BaCuZn3 in I4mm | r²SCAN (remark: doubtful: the differences between the cells may be largely numerical noise or rounding) | resistivity times mean free path, ρλ (mean over directions): 12.60 10⁻¹⁶ Ω m²
Mo5 Nb1 Ti2 in C2/m, #12 | MACE-MPA-0 (machine-learned potential) | volume: 16.1 Å³/atom
Li4HF3 in Pm-3m, +1.5% shear strain between [110] and [001] | TM | energy relative to the unstrained cell: 0.320 meV/atom | shear stress: 0.923 GPa
Hg4 S1 Se2 Te1 in C2/m, #12 | r²SCAN+SOC | volume: 24.1 Å³/atom
Nb1 S1 in P-6m2, #187 | TM | volume: 15.4 Å³/atom [observed: volume = 15.55 Å³/atom (diffraction)]
Ge4 Si1 Sn1 in Imm2, #44, at 3 GPa | HISS | theoretical band gap: 0.93 eV
B2 RhGa in Pm-3m, #221 | r²SCAN | density: 10.58 g/cm³ | mean distance to the nearest neighbour: 2.601 Å | lattice constant a: 3.003 Å | mean distance from the Rh site to its 8 nearest neighbours: 2.601 Å [observed: a = 3.01 Å (CsCl type)]
C2 Lu1 Ta1 in R-3m, #166 | HSE | density of states within about 0.2 eV of the Fermi level: 0.108 states/eV per atom